Computed values

[DFT-PBEsol] KSbO3 [Pnma, no. 62], (100) plane strained biaxially by -1.2%: V/N = 12 Å3/atom; vs measured: unstrained KSbO3 (R-3): volume = 15.11 Å³/atom (diffraction)
[DFT (LDA)] Mn2SbBi [P-6m2, no. 187]: DOS within ~0.2 eV of E_F = 0.520 states/eV per atom, average v_F = 4.957 10⁵ m/s, degree of spin polarisation around E_F = -5.13 %, largest on-site spin moment = 3.818 Bohr magnetons
[HSE03] SnSi7 [Pm, no. 6]: calculated direct band gap = 0.487 eV
[optB88-vdW] RuAl2 [I4/mmm, no. 139], (001) plane strained biaxially by +1%: lowest optical phonon frequency at Γ (imaginary shown as negative) = 226.9 cm^-1
[HSEsol] As4Se4BrClI2, two-dimensional crystal, uniaxial strain ε_xx = +0.75%, x ∥ shortest lattice vector (remark: doubtful: the k-points may have missed a band edge, or a crossing of bands): electron affinity (EA) = 4.0 eV
[DFT-PBE] ilmenite-type ZnGeO3 [R-3, no. 148], (10-10) plane strained biaxially by -1%: V/N = 10 Å3/atom
[CHGNet 0.3.0 (machine-learned potential)] MnP-type NiSi, uniaxially strained by +2.4% along [001] (remark: doubtful: it relaxed to a cell whose proportions differ from the given one's by over 8%; without LO-TO splitting): highest optical phonon frequency at Γ = 268 cm^-1; vs measured: NiSi (Pnma): highest zone-centre phonon = 398 cm⁻¹ (film, Raman scattering at room temperature)
[DFT-PBEsol] Ta5NbC6 [Pmmm, no. 47]: distance from tantalum to the furthest atom in its first coordination sphere = 2.225 angstrom
[GW (G0W0 from PBE)] FeSi-type OsSi [P213, no. 198], (111) plane strained biaxially by +1%: calculated energy gap = 0.8 eV; vs measured: unstrained OsSi (P213): band gap = 0.34 eV (direct)
[DFT-r2SCAN] Li3CaMnP3 [R-3]: orientationally averaged effective hole mass (harmonic average) = 1.086 m_0, largest on-site spin moment = 2.564 Bohr magnetons
[MACE-MPA-0 (machine-learned potential)] CrTiN2 [P4/mmm, no. 123], uniaxially strained by +2.4% along [001]: V/N = 9 Å3/atom
[DFT (LDA)] orthorhombic BaCl2 [Pnma, no. 62]: Debye temperature Θ_D from the average sound velocity = 214.6 K
[DFT-PBEsol] YSc2AlN4 [C2, no. 5], (100) plane strained biaxially by +0.75% (remark: doubtful: the gap is so narrow that the bands may be inverted): orientationally averaged effective hole mass (harmonic average) = 0.334 m_0
[DFT-PBEsol] TiGeO4 [Cmmm, no. 65]: calculated direct band gap = 1.161 eV
[DFT-PBEsol] CaF2-type NiSi2, external pressure of 12 GPa: lowest optical phonon frequency at Γ (imaginary shown as negative) = 352.3 cm^-1
[DFT-PBEsol] CdGeTi2O6 [R3] (remark: doubtful): m_e* = 1.48 m_0
[DFT-PBEsol] TaMoN2 [Imm2, no. 44], uniaxially strained by -2.4% along [010]: distance from tantalum to the furthest atom in its first coordination sphere = 2.189 angstrom, mean transverse strain ε_trans = 0.667 %
[GW (G0W0 from PBE)] Hf2SSe3 [P3m1, no. 156]: calculated direct band gap = 2.098 eV; vs measured: Hf2SSe3 (alloy, P-3m1): band gap = 1.35 eV (300 K, optical absorption edge)
[DFT-PBEsol] SiGeAs2O [P21, no. 4]: orientationally averaged effective hole mass (harmonic average) = 0.473 m_0
[DFT (LDA)] WMoS2Se2 [P-6m2], -1.5% biaxial strain in the (0001) plane: E_strain = 7.640 meV/atom, average in-plane normal stress (+ tensile, − compressive) = -4.369 GPa
[DFT-PBE] GeSc2SeTe3 [Imm2, no. 44], external pressure of 0.5 GPa (remark: doubtful: the gap is so narrow that the bands may be inverted): orientationally averaged effective hole mass (harmonic average) = 0.423 m_0
[rev-vdW-DF2] Pb2Ga2Te5 [P-3m1]: DOS within ~0.2 eV of E_F = 0.407 states/eV per atom
[DFT-PBE] ZnCdSn2O6 [Cm, no. 8], uniaxially strained by -0.75% along [001]: distance from cadmium to the furthest atom in its first coordination sphere = 2.338 angstrom
[DFT-PBEsol] FeMoSi2 [P21]: V/N = 13 Å3/atom